{"formula": "As2K2Pb", "sg": "No. 72", "case": "in the K2GeAs2 lattice", "xc": "DFT-r2SCAN", "lowest optical phonon at the zone centre (negative if imaginary) [cm⁻¹]": 55.09}
{"formula": "2H-Se2W", "case": "under biaxial strain of +3% in the (0001) plane", "xc": "PBE+D3(BJ)", "energy relative to the unstrained cell [meV/atom]": 24.16, "mean in-plane stress, positive in tension [GPa]": 6.252}
{"formula": "InRbS2", "sg": "No. 122", "xc": "MACE-MPA-0 (machine-learned potential)", "volume [Å³ per atom]": 31.7, "measured": "InRbS2 (C2/c): volume 29.33 Å³/atom (diffraction)"}
{"formula": "InS", "sg": "No. 140", "case": "uniaxially strained by -2.25% along [110]", "xc": "DFT (LDA)", "calculated band gap [eV]": 0.00, "measured": "unstrained InS (orthorhombic, Pnnm): band gap 1.9 eV"}
{"formula": "Ag2Se", "sg": "Cmce", "xc": "DFT-PBE", "remark": "doubtful: it relaxed to a cell whose proportions differ from the given one's by over 8%", "volume [Å³ per atom]": 21.3, "measured": "Ag2Se (P212121): volume 19.86 Å³/atom (290 K, diffraction)"}
{"formula": "ordered Co2Si0.25Ge0.75", "sg": "No. 44", "case": "at 4 GPa", "xc": "DFT (LDA)", "volume [Å³ per atom]": 10.6}
{"formula": "Cl5F3Sr4", "sg": "No. 215", "xc": "HSE06@PBE", "calculated band gap [eV]": 6.49}
{"formula": "CoPd3Si8", "sg": "No. 65", "case": "in the CoNi3Si8 lattice", "xc": "WC", "calculated band gap [eV]": 0.00}
{"formula": "OSeZr", "sg": "No. 119", "xc": "BLYP", "calculated band gap [eV]": 0.00}
{"formula": "YInF6", "sg": "P4/mmm", "case": "-1.5% biaxial strain in the (110) plane", "xc": "DFT-r2SCAN", "mean electron mass [electron masses]": 0.59}
{"formula": "rock salt InN", "case": "in the HfN lattice", "xc": "DFT-PBE", "mean distance to the nearest neighbour [Å]": 2.274, "mean distance from the In site to its 6 nearest neighbours [Å]": 2.274}
{"formula": "CuO4Se", "sg": "No. 63", "xc": "DFT-PBEsol", "energy of formation [eV per atom]": -0.59, "measured": "CuO4Se (phase not stated): formation enthalpy -114.36 kcal/mol (298 K)"}